First-principles data

TiW2 (C2/m, No. 12) was studied in EAM (force field), where its mean atomic volume equals 17 Å³ per atom.
A neutral missing fluorine atom (v_F) (next to 1 Sn) in BaSnF4 (P4/nmm, No. 129) (24-atom cell) was studied in r²SCAN+D3(BJ), where its average nearest-neighbor outward relaxation at the defect site equals 0.566 angstrom and its greatest distance moved by any host atom equals 0.566 angstrom.
Within MACE-MPA-0 (machine-learned potential), the (010) surface of NiSi (Pmmn) (9.9 Å film) (remark: doubtful) is found to have a surface energy σ of 1.7 J m⁻².
The (11-20) surface of delafossite PdCoO2 (R-3m) (5.7 Å film) was studied in PBEsol, where its N(E) within ~0.2 eV of EF equals 0.774 states/eV per atom.
Within PET-OMat-S (machine-learned potential), Cs2Ni3Se4 (Fmmm) is found to have a mean atomic volume of 28 Å³ per atom.
Hf5GeN8 (R-3m) was studied in BLYP, where its mh* (harmonic average over directions) equals 0.634 m₀.
Cadmium on the gallium site (Cd_Ga) (next to 1 Ga and 3 S) in ordered GaSe0.5S0.5 (P-6m2, No. 187) (1 in 16) was studied in HSE06 (remark: doubtful), where its M_tot per cell equals 0.500 μB and its largest atomic spin magnetic moment equals 0.079 μB.
Within LAK, the trigonal Te (0001) surface (P3_121, No. 152) (8.0 Å film) (remark: doubtful: it includes the strain energy of another functional's geometry) is found to have a surface energy σ of 0.6 J m⁻².
In5AlAs2Sb4 (Pm, No. 6) was studied in HSE06, where its calculated band gap equals 0.4 eV.
Within PBEsol, GeHfO4 (P2_1/m, No. 11) is found to have a ΔHf of -2.6 eV per atom.
Within PBEsol, the zinc-blende GaN (110) surface (F-43m, No. 216) (9.5 Å film) is found to have an EA of 4.2 eV. Experiment gives GaN (P63mc) an electron affinity of 4.1 eV (n-type).
Within LDA, neutral antisite selenium on the tin sublattice (Se_Sn) in a sheet of SnSe2 (36-atom cell, Sn-rich) (remark: doubtful: it includes the strain energy of another functional's geometry) is found to have a formation enthalpy of 1.9 eV.
Within revPBE, neutral antisite lithium on the tantalum sublattice (Li_Ta) in ferroelectric LiTaO3 (40-atom cell, from the pure elements) (remark: doubtful: it includes the strain energy of another functional's geometry) is found to have a formation enthalpy of 13.2 eV.
RbInBr4 (P2_1/c, No. 14) was studied in PET-OMat-S+D3(BJ) (machine-learned potential), where its mean atomic volume equals 34 Å³ per atom.
A (110)-oriented surface of hieratite (K2SiF6) (11.7 Å film) was studied in HSE06@PBE, where its calculated Eg (direct) equals 8.855 eV. In the lab, bulk K2SiF6 (Fm-3m) shows an optical gap of 9.6 eV (powder, 7.3 K, exciton peak in synchrotron VUV luminescence excitation spectrum).
Within r2SCAN, beta-SbO2 (C2/c, No. 15) is found to have a calculated Eg (direct) of 2.798 eV. In the lab, SbO2 (Pna21) shows a band gap of 3.26 eV (powder, UV-vis absorption at room temperature).
Cd3CoSe2S2 (Amm2) was studied in r2SCAN, where its largest atomic spin magnetic moment equals 2.498 μB.
ordered Al0.5Ga0.5N (P4/mmm, No. 123) was studied in MACE-MPA-0 (machine-learned potential), where its mean atomic volume equals 9 Å³ per atom.
Within PBE, MgSn2O3 (P21/m) is found to have a lattice parameter along the a axis of 4.390 angstrom, a b lattice parameter of 4.013 angstrom, a cell parameter along the c axis of 10.78 angstrom, a volumetric mass density of 5.517 g/cm^3, a mean nearest-neighbour distance of 2.106 angstrom and a β (conventional cell) of 100.9 degrees.
Au2Ag7In3 (Amm2, No. 38) was studied in PBEsol, where its mean atomic volume equals 18 Å³ per atom.
the CoNiGeSi (100) surface (P2_1, No. 4) (4.5 Å film) was studied in PBEsol, where its surface energy σ equals 1.6 J m⁻².
Nitrogen on the oxygen site (N_O) (next to 1 Cd and 3 Mg) in MgCdZnO3 (P1, No. 1) (1 in 12) was studied in HSEsol, where its calculated energy of the lowest unoccupied state relative to the highest occupied state equals 1.551 eV, its M_tot per cell equals 1 μB and its largest atomic spin magnetic moment equals 0.512 μB.
Within PBE, the BaGe3 (10-11) surface (P6_3/mmc, No. 194) (11.5 Å film) is found to have a calculated band gap of 0.0 eV. Experimentally, bulk BaGe3 (P63/mmc) has a band gap of 0 eV (a metal, no gap).
Within PET-OMat-S (machine-learned potential), Rb3Ag2AuC6N6 (P-1, No. 2) is found to have a VRH shear modulus G of 3.64 GPa, a Young's modulus E in the Hill approximation of 9.77 GPa, a highest Gamma-point phonon wavenumber of the calculated cell of 2181 1/cm and an alloy formation enthalpy from the R-3 parent compounds RbAuC2N2 and RbAgC2N2 of -1.485 meV per atom.